Computed values

cubic AgYScAl (F-43m, no. 216) was studied in SevenNet-0 (machine-learned potential), where its longitudinal sound velocity vl (polycrystalline) equals 4.111 km s⁻¹, its polycrystalline transverse sound velocity equals 1.736 km s⁻¹ and its ΘD (elastic) equals 208.0 K.
tetragonal CaNbNO2 (I4cm, no. 108) was studied in HISS, where its theoretical E_gap equals 3.6 eV. Measurements on CaNbNO2 (alloy, Pnma) find a band gap of 2.1 eV (optical absorption edge).
orthorhombic Y3SbTe2 (Immm, no. 71) was studied in PBEsol, where its lowest optical phonon frequency at Γ (imaginary shown as negative) equals 45.28 cm^-1.
monoclinic CaAsH (P2_1/m, no. 11) was studied in HSE06, where its theoretical minimum vertical band gap equals 1.264 eV.
Within PBEsol, orthorhombic Ti3Ir2NiZnAl2 (Amm2, no. 38) is found to have a formation energy of -0.7 eV per atom.
Within r2SCAN+D4, orthorhombic ordered Ga0.75Al0.25P0.25As0.75 (Pmm2, no. 25) (+0.5% isotropic strain within the (001) plane) is found to have a volume per atom of 22 Å³ per atom.
monoclinic LaYTl2S4 (P2/m, no. 10) was studied in HSE06, where its theoretical E_gap equals 2.2 eV.
hcp elemental iron was studied in PBEsol, where its density of electronic states g(E) within roughly 0.2 eV on either side of the Fermi level equals 1.176 states/eV per atom and its mean Fermi speed equals 3.793 10⁵ m/s.
Within WC, hexagonal ordered Si0.5Sn0.5 (P-6m2, no. 187) (-1% isotropic strain within the (0001) plane) is found to have an E_strain of 2.581 meV/atom and a direction-averaged in-plane stress σip (positive for tension) of -1.541 GPa.
Within PBEsol, monoclinic CdZn3Hg2S5Se (Cm, no. 8) (remark: without LO-TO splitting) is found to have a highest Γ-point phonon frequency of 317 cm^-1.
cubic K2TaBiO6 (Fm-3m, no. 225) was studied in LDA, where its volume per atom equals 13 Å³ per atom.
Within HSE06, monoclinic ordered Cd0.5Hg0.5Se0.25S0.25Te0.5 (Pm, no. 6) is found to have a volume per atom of 31 Å³ per atom.